According to PBEsol, TaNb₂Al₉ (001) (Immm) (5.7 Å thick film) has an electronic DOS in a window of about ±0.2 eV centered on the Fermi energy of 0.692 states/eV per atom.

At the r2SCAN level, a neutral C interstitial in NbMoC2 (P-3m1) (36-atom cell) shows a displacement d_max of the most displaced host atom of 0.098 angstrom.

According to PBE, TaSiC₂ (P3m1) (with +4.5% equibiaxial strain parallel to (0001) in the ordered crystal's frame) has a unit-cell parameter a of 3.365 angstrom and a unit cell dimension c of 5.401 angstrom.

According to rVV10, hcp Y (10-10) (9.3 Å thick film) has a WF of 3.50 eV. As measured, Y (P63/mmc) has a work function of 3.1 eV (photoelectric measurement).

At the r2SCAN+D3(BJ) level, a sheet of Sb2SSeTe (R3m) (1 layer) (remark: doubtful) shows a valence band maximum below the vacuum level of 5.63 eV.

According to PBE, CuGaSSe (010) (Cc) (15.4 Å thick film) has a valence band maximum below the vacuum level of 5.14 eV.

According to LDA, an atomically thin sheet of Pb₃SnO₄ (Pm) (2 monolayers) (remark: doubtful) has a valence band maximum below the vacuum level of 5.24 eV.

At the PBE+D3(BJ) level, a neutral vacancy on the Ga sublattice (site 2 of 4) in Ga₄TeSe₂S (P3m1) (cell size N_atoms = 32) (remark: doubtful) shows a net spin magnetization integrated over the cell of 0.333 μ_B and a maximum local spin moment of 0.058 μ_B.

At the PBEsol level, Au₄Ag (10-11) (R-3m) (7.4 Å thick film) shows a WF of 5.07 eV.

According to PBEsol, the (110) surface of TaTiRu2 (P4/mmm) (4.4 Å film) has an electronic DOS in a window of about ±0.2 eV centered on the Fermi energy of 0.793 states/eV per atom.

According to PBE+D3(BJ), Cr substituting for Mo in WMoS3Se (P3m1) (1 in 4) (remark: doubtful) has a theoretical largest energy gap near the Fermi level of 0.641 eV and a theoretical HOMO-LUMO gap of 0.641 eV.

According to PBEsol, Cd substituting for Ag (site 3 of 3) in Ag3Sb (Pmm2) (1 in 24) has a unit-cell parameter a of 3.234 angstrom, a unit-cell parameter b of 4.655 angstrom, a unit cell dimension c of 5.054 angstrom, an avg. dopant–NN distance (12 neighbors) of 3.027 angstrom and a volume change per atom of 0.765 %.

According to SevenNet-0 (machine-learned potential), ZrNbP (001) (Pnma) (16.5 Å thick film) has a surface formation energy of 1.99 J/m2.

At the PBEsol level, neutral antisite Si on the Ge sublattice (site 4 of 6) in SnSi₂Ge₃ (P3m1) (48-atom supercell, referenced to the pure elements) shows a defect formation energy of 0.06 eV.

At the PBE+D3(BJ) level, AgInI₄ (P2/m) shows an enthalpy of formation of -0.67 eV per atom.

At the PBEsol level, Hg₄Te₃S (P-43m) shows a theoretical E_g of 0.00 eV.